rhombohedral AlGaO3 (R-3) | DD-RSH-CAM | computed minimum direct band gap: 7.969 eV [observed: AlGaO3 (alloy, R-3c): band gap = 6.45 eV (film, XPS energy-loss onset)]
Ag2TeI4 (I4/m), -0.8% biaxial strain in the (100) plane | GFN1-xTB (tight binding) | E(ε) − E(0): 0.441 meV/atom | mean in-plane normal stress in the tension-positive convention: -0.250 GPa
tetragonal Ca2Ni (I4/mcm) | HISS+SOC | density of states within about 0.2 eV of the Fermi energy: 0.438 states/eV per atom
hexagonal calcium dihydride, input structure in space group P63/mmc | GGA-PBEsol | computed minimum direct band gap: 2.069 eV